Crystal & Space group & Case & Theory & Remark & Result & expt. \\
\hline
Dy6Y4FeZn3 & P63/mmc & - & PBE & - & length of lattice vector a 9.411 Å; c lattice constant 9.543 Å & - \\
HfZrTi2O8 & Pm & - & PBE+U & - & electron band mass 1.03 m0 & - \\
GaAl$_2$PAs$_2$ & I$\bar{4}$m2 & +3% equibiaxial strain in (001) & PBE+D3(BJ) & - & lowest optical-branch frequency at the BZ center (negative for an imaginary mode) 81.77 cm^-1 & - \\
HfGeO$_4$ & Cmmm & - & PBE & - & computed energy gap 1.71 eV & - \\
TaWMoP$_3$ & Cm & -3% equibiaxial strain in (100) & LDA & - & near-Fermi-level density of states (DOS, window half-width ≈ 0.2 eV) 0.466 states/eV per atom & - \\
Ba$_3$Si$_6$N$_2$O$_{12}$ & P$\bar{3}$ & uniaxially strained by +2% along [1$\bar{1}$00] & PBEsol & - & computed smallest valence-to-conduction band gap at the same k-point 4.900 eV & - \\
GaSbSe2Te & - & sheet, +3% biaxial strain in its plane & rSCAN & - & strain energy E$_s$ 14.60 meV/atom; mean in-plane 2D stress (positive = tensile) 2.675 N/m & - \\
CdI$_2$ & - & two-dimensional structure, in-plane ε$_{xx}$ = ε$_{yy}$ = +2% & HSE06@PBE & - & computed smallest valence-to-conduction band gap at the same k-point 3.570 eV & - \\
BiSbSe$_3$ & Cm & - & PET-OMat-S+D3(BJ) (machine-learned potential) & - & Hill-averaged shear modulus G$_H$ 19.72 GPa; modulus of elasticity (Hill average) 50.28 GPa & - \\
CdGa2S4 & Cccm & - & PET-OMat-S (machine-learned potential) & without LO-TO splitting & maximum zone-center phonon frequency (no LO-TO splitting) 391 cm^-1 & CdGa2S4 (I-4): highest zone-centre phonon = 363 cm⁻¹ (single crystal, room-temperature Raman) \\
Rb$_2$MoCl$_6$ & Fm$\bar{3}$m & - & PBEsol & - & N(E$_F$) 0.933 states/eV per atom; spin polarization ratio near the Fermi energy 100 %; largest on-site spin moment 1.315 μB & - \\
ordered Ge$_{0.5}$Sn$_{0.5}$O$_2$ & P$\bar{4}$m2 & - & SevenNet-l3i5 (machine-learned potential) & - & mean atomic volume 11.2 Å³ per atom & - \\
Pb$_2$Zn$_2$SSe$_3$ & Pm & - & PBE & doubtful & avg. NN distance at the Zn site (6 neighbors) 2.871 Å & - \\
delafossite AgTaN$_2$ & - & -1% equibiaxial strain in (0001) & PBE & - & direction-averaged hole mass m$_h$ (harmonic mean) 0.337 m0; strain energy E$_s$ 3.483 meV/atom; half-trace of the in-plane stress tensor (compression negative) -3.981 GPa & - \\
CuAgAl2Se4 & I-4 & +1% biaxial strain in the (001) plane & MACE-MPA-0+D3(BJ) (machine-learned potential) & - & mean atomic volume 22.9 Å³ per atom & - \\
ordered InSb$_{0.25}$As$_{0.75}$ & P3m1 & -0.8% equibiaxial strain in (0001) & PBEsol & - & out-of-plane strain ε$_⊥$ for the (0001) orientation 0.480 % & - \\
Mn$_5$Si$_3$ & P6$_3$/mcm & -3% equibiaxial strain in (0001) & PBE & - & mean atomic volume 10.9 Å³ per atom & unstrained Mn5Si3 (P63/mcm): volume = 12.38 Å³/atom (diffraction) \\
bcc Fe & - & uniaxially strained by +2.4% along [001] & PET-OMat-S (machine-learned potential) & - & mean atomic volume 11.5 Å³ per atom & unstrained Fe (Im-3m): volume = 11.64 Å³/atom (10 K, diffraction) \\
Hf2S3Se & - & sheet & PBE & - & electron affinity (EA) 5.10 eV & - \\
BaMg$_2$P$_2$ & P$\bar{3}$m1 & (10$\bar{1}$0) in-plane biaxial strain of +2.4%, no out-of-plane cell relaxation & HSE06@PBE & - & computed smallest valence-to-conduction band gap at the same k-point 2.312 eV & - \\
NaLaHf$_2$O$_6$ & I$\bar{4}$2m & +1% equibiaxial strain in (110) & PBE & - & electron band mass 1.48 m0 & - \\
MgCdCuO$_3$ & P3m1 & - & PBEsol & - & mean atomic volume 13.0 Å³ per atom & - \\
ordered Sc$_{0.5}$In$_{0.5}$N & P3m1 & -1% equibiaxial strain in (0001) & revPBE+D3(BJ)-ATM & - & lowest optical-branch frequency at the BZ center (negative for an imaginary mode) 112.6 cm^-1; average electronic part of the relative permittivity 6.728 & - \\
LiCuMn4S8 & F-43m & - & PBE & - & formation energy per atom -0.66 eV per atom & - \\
MgPbAs2 & P3m1 & - & PBEsol & - & formation energy per atom -0.07 eV per atom & - \\
Sb$_3$N$_5$ & Imm2 & - & PBE & - & mean atomic volume 14.2 Å³ per atom & - \\
laurite (RuS$_2$) & - & - & GW (G0W0 from PBE) & - & computed smallest valence-to-conduction band gap at the same k-point 0.738 eV & smallest direct gap = 1.85 eV \\
ScGaAl2N4 & Cm & - & PET-OMat-S (machine-learned potential) & - & lowest optical-branch frequency at the BZ center (negative for an imaginary mode) 171.5 cm^-1 & - \\
ordered W$_{0.5}$Mo$_{0.5}$O$_3$ & Imma & at p = 4.5 GPa & PET-OMAD-S (machine-learned potential) & - & mean atomic volume 13.5 Å³ per atom & - \\
AgMg2GaSe4 & Pmn21 & +2.4% biaxial strain in the (010) plane & CHGNet 0.3.0 (machine-learned potential) & - & mean atomic volume 26.7 Å³ per atom & - \\
SrTaP$_2$Cl & Ima2 & +2.4% equibiaxial strain in (001) & PBEsol & - & strain energy E$_s$ 9.541 meV/atom; half-trace of the in-plane stress tensor (compression negative) 2.752 GPa & - \\
Sc$_2$In & P6$_3$/mmc & - & PBEsol & - & near-Fermi-level density of states (DOS, window half-width ≈ 0.2 eV) 1.356 states/eV per atom & - \\